Computed values

With r²SCANh, we obtain for Li2O (Fm-3m) a magnetization M of 0.00 μB/atom.

Calculations on CdTi(BO3)2 (R-3) with r²SCAN with independent particles and HSE06's gap, where absorption reaches 1 per μm (remark: by direct transitions alone, 0.18 eV above the indirect gap) yield a photon energy at α = 1 × 10⁴ cm⁻¹ of 4.69 eV.

Calculations on Sc2InO (No. 194) (temperature: 300) with Boltzmann equation in r²SCAN yield a mean ratio of phonon line width to phonon frequency at room temperature (DFT-BTE, r2SCAN) of 0.73 % and a coherence fraction κC/(κP + κC) at room temperature from r2SCAN BTE calculations of 0.59 %.

Calculations on MgHfN2 (No. 141) with strained cells' levels (r²SCAN, without spin-orbit coupling) yield a hole deformation potential Ξh of 2.6 eV.

Experimentally, HfO2 (P21/c) has a static permittivity of 18 (monoclinic, 298 K, approximate). With r²SCANh, we obtain for monoclinic HfO2 (P21/c) an εs of 17.0.

With Slack's formula on r²SCAN's elastic constants, we obtain for chalcopyrite BeSiAs2 (No. 122) a κ_lat at room temperature from Slack's equation of 24.12 W/mK.

Experimentally, BaSrFe4O8 (P-31m) has a volume of 14.62 Å³/atom (diffraction). With r²SCANh, we obtain for BaSrFe4O8 (No. 162) a volume per atom of 14.7 A^3/atom.

Calculations on CsCu3O2 (P-3m1) with r²SCAN+U yield a modulus of elasticity in shear of 10 GPa and a modulus of elasticity of 27 GPa.

With r2SCAN meta-GGA, we obtain for Ga4SnSb2Se (No. 82) (carriers: holes, per-atom: 0.1) a r2SCAN superconducting transition temperature at a doping of 0.1 holes per atom of 4.1 K, a superconducting critical temperature Tc at a hole doping of 0.1 per atom (anisotropic theory, r2SCAN) of 4.4 K, a r2SCAN electron-phonon coupling constant λ at a doping of 0.1 holes per atom of 0.73 and a logarithmic average phonon frequency ω_log at 0.1 holes per atom in r2SCAN of 10.2 meV.

With HSE06 with spin-orbit coupling, we obtain for SiSe (No. 62) a calculated Eg of 0.40 eV.

With HSE06 hybrid DFT, we obtain for Cu4ZrTe4 (No. 215) a calculated Eg of 2.03 eV.

With r2SCAN meta-GGA, we obtain for V3Cr3Si2 (No. 155) a crystallographic density Dx of 6.35 g/cm3, a decomposition energy ΔEd (compound minus competing phases) of 5 meV per atom, an atomisation energy per atom of 4.62 eV per atom and an electronic DOS g(EF) of 0.43 per eV per atom.

With r2SCAN meta-GGA, we obtain for Zr3AlN (No. 221) a crystallographic density Dx of 5.91 g/cm3, a decomposition energy ΔEd (compound minus competing phases) of 136 meV per atom, an atomisation energy per atom of 6.05 eV per atom and an electronic DOS g(EF) of 0.66 per eV per atom.

Calculations on SrWN3 (P21/c) with DD-r²SCANH with spin-orbit coupling yield a DD-r²SCANH direct–fundamental gap difference Eg,dir − Eg of 0.29 eV.

Calculations on an YMoN2(103) slab (No. 62) with r2SCAN meta-GGA yield a work function φ of 3.77 eV.

Calculations on PbB4O7 (Pmn21) with a photodiode's simulation (drift-diffusion, with HSE06's gap and AMSET on r²SCAN's bands) yield a η × f_3dB of 0.00 GHz and a quantum efficiency η at λ = 580 nm of 0.00 %.

With HSE06 hybrid DFT, we obtain for In4Sb2S9 (P-3c1) a formation energy from the elements of -0.45 eV per atom.

With HSE06 hybrid DFT, we obtain for NaCaBiF6 (No. 143) a calculated Eg of 6.51 eV.

With HSE06, on the structure from r²SCAN+U, of the electrons alone, at long wavelengths, we obtain for Fe9O10 (No. 2) a n_HSE06 of 2.392 and an optical birefringence from the HSE06 hybrid functional of 0.308.

With r2SCAN meta-GGA, we obtain for YNi3Si2 (C2/m) a formation energy from the elements of -0.77 eV per atom.

Calculations on KZnSb (No. 187) with HSE06 hybrid DFT yield a calculated Eg of 1.19 eV.

With r2SCAN meta-GGA, we obtain for Rh3Se8 (R-3) an incompressibility of 88 GPa.

Calculations on RbMg4P3 (No. 123) with r²SCAN+rVV10 yield a volume per atom of 23.9 A^3/atom.

With r²SCAN+rVV10, we obtain for Zr2(AsO4)2(SO4) (No. 7) a magnetization M of 0.00 μB/atom.

Calculations on the (100) surface of Bi3O5 (C2/m) with r2SCAN meta-GGA (remark: perhaps lowered by a distortion) yield a surface energy per unit area of 0.37 J m-2.

With r2SCAN meta-GGA, we obtain for Pu2Si3 (No. 63) an incompressibility of 88 GPa.

In the lab, LuVO4 (I41/amd) shows a band gap of 3.8 eV (single crystal). With HSE06+D3, we obtain for zircon-type LuVO4 a calculated Eg of 4.61 eV.

Calculations on ordered MgSe0.2S0.8 (No. 166) with HSE06 hybrid DFT yield a magnetization M of 0.00 μB/atom.

Calculations on a ZrMo7(111) slab (No. 229) with r2SCAN meta-GGA yield a surface energy per unit area of 2.96 J m-2.

With HSEsol, we obtain for KLaTe2 (R-3m) a calculated smallest direct gap of 2.74 eV, a crystallographic density Dx of 4.74 g/cm3 and a decomposition energy ΔEd (compound minus competing phases) of -70 meV per atom.

As measured, RhAs (Pnma) has a density of 9.72 g/cm³ (cherepanovite, natural mineral with minor Ru, Pt, Ni, calculated from X-ray cell). Calculations on RhAs (Pnma) with r²SCAN+rVV10 yield a crystallographic density Dx of 9.56 g/cm3, a decomposition energy ΔEd (compound minus competing phases) of 14 meV per atom, an atomisation energy per atom of 4.98 eV per atom and an electronic DOS g(EF) of 0.42 per eV per atom.

With r2SCAN meta-GGA, we obtain for SrNdSi4 (I-4m2) an incompressibility of 72 GPa.